{"compound": "NaY(SeO3)2", "space_group": "Pna21", "method": "r2SCAN", "shear modulus of elasticity [GPa]": 23.4, "tensile modulus [GPa]": 58.6, "Poisson's coefficient ν": 0.25, "mass per unit volume [g/cm^3]": 4.13, "modulus of hydrostatic compression [GPa]": 38.1, "universal elastic anisotropy index": 1.1, "measured": "density = 4.132 g/cm³ (single crystal, calculated from X-ray cell, X-ray diffraction)"}
{"compound": "chalcopyrite CuInSe2", "space_group": "I-42d", "method": "r2SCAN", "shear modulus of elasticity [GPa]": 23.4, "tensile modulus [GPa]": 62.3, "Poisson's coefficient ν": 0.33, "mass per unit volume [g/cm^3]": 5.68, "modulus of hydrostatic compression [GPa]": 61.3, "universal elastic anisotropy index": 0.98, "measured": "shear modulus = 21.81 GPa (polycrystal, 295 K, from pulse-echo speeds of sound), Young's modulus = 68.8 GPa (chalcopyrite, ultrasound), Poisson's ratio = 0.35 (polycrystal, 295 K, from pulse-echo speeds of sound), density = 5.77 g/cm³ (chalcopyrite), bulk modulus = 72 GPa (X-ray diffraction in a diamond anvil cell)"}
{"compound": "AuZr2S4", "space_group": "Fd-3m", "method": "r2SCAN", "shear modulus of elasticity [GPa]": 20.4, "tensile modulus [GPa]": 57.1, "Poisson's coefficient ν": 0.40, "mass per unit volume [g/cm^3]": 5.55, "modulus of hydrostatic compression [GPa]": 91.8, "universal elastic anisotropy index": 0.09}
{"compound": "YPdPtAg", "space_group": "Pmmm", "method": "r2SCAN", "shear modulus of elasticity [GPa]": 48.7, "tensile modulus [GPa]": 130, "Poisson's coefficient ν": 0.34, "mass per unit volume [g/cm^3]": 11.5, "modulus of hydrostatic compression [GPa]": 132, "universal elastic anisotropy index": 0.50}